| Formula | Symmetry | Case | Functional | Remark | Result | measured |
|---|---|---|---|---|---|---|
| cadmium fluoride (CdF<sub>2</sub>) | - | freestanding sheet, ε = +3.2% along the shortest lattice translation, zero transverse strain | r²SCAN | - | strain energy per atom 4.475 meV per atom; σ<sub>2D</sub> (uniaxial, tensile positive) 1.484 N/m | - |
| Pd-Ag compound PdAg<sub>3</sub> | I4/mmm | [001] axis strained uniaxially by -1.5% | GGA-PBE | - | cell length a 4.149 Å; unit cell dimension c 7.937 Å; density 10.45 g cm⁻³; average distance from each atom to its closest neighbor 2.871 Å; min. Ag–1NN distance 2.871 Å; maximum first-shell bond length around silver 2.934 Å | - |
| Bi<sub>2</sub>GeTe<sub>4</sub> | - | freestanding sheet, in-plane ε<sub>xx</sub> = ε<sub>yy</sub> = +2% | HSE | doubtful: the step to a band edge, which was taken from another method's bands, may not hold here | calculated energy gap 0.44 eV | - |
| high quartz (O<sub>2</sub>Si) | - | -3% (10-10) biaxial strain | GGA-PBEsol | without LO-TO splitting | top zone-centre optical mode 1222 cm⁻¹ | unstrained O2Si (rutile (stishovite), P42/mnm): highest zone-centre phonon = 967 cm⁻¹ (Raman scattering) |
| hexagonal GeSb4Te7 | P-3m1 | +1% biaxial strain in the (0001) plane | rev-vdW-DF2 | - | cell length a 4.353 Å; unit cell dimension c 23.34 Å; density 6.299 g cm⁻³; average distance from each atom to its closest neighbor 3.045 Å; min. Sb–1NN distance 3.035 Å; maximum first-shell bond length around antimony 3.204 Å | unstrained GeSb4Te7 (trigonal layered 147 phase, P-3m1): a = 4.23, c = 23.82 Å (single crystal, 300 K, powder XRD); unstrained GeSb4Te7 (trigonal, P-3m1): density = 6.503 g/cm³ (calculated from lattice parameters) |
| Al<sub>2</sub>As<sub>3</sub>Ga<sub>2</sub>Sb | R3m | - | HSE06@PBE | - | calculated direct gap E<sub>g</sub>,dir 1.024 eV | - |
| BrCu<sub>2</sub>I | P3m1 | - | GGA-PBEsol | - | density 5.764 g cm⁻³; average distance from each atom to its closest neighbor 2.464 Å; cell length a 4.078 Å; unit cell dimension c 6.680 Å; average nearest-neighbor distance at the 4-coordinate Br site 2.461 Å | - |
| MoSTe | R3m | +2.4% (0001) biaxial strain | PBE+D3(BJ) | - | strain energy per atom 14.47 meV per atom; average in-plane stress (tensile positive) 4.575 GPa | - |
| Au-In compound Au<sub>2</sub>In | P6<sub>3</sub>/mmc | - | GGA-PBE | doubtful: it includes the strain energy of another functional's geometry | ΔH<sub>f</sub> -0.08 eV atom⁻¹ | - |
| molybdenum vanadium oxide (MoV<sub>3</sub>O<sub>8</sub>) | C2/m | - | r²SCAN | - | magnetization M 0.42 μ_B/atom | - |
| GaGe | F-43m | on the lattice of SnGe | PET-OMAD-S (machine-learned potential) | without LO-TO splitting | top zone-centre optical mode 82 cm⁻¹ | - |
| GePd<sub>4</sub>Si<sub>3</sub> | Pm | - | RPBE | - | atomic volume 15.9 Å³/atom | - |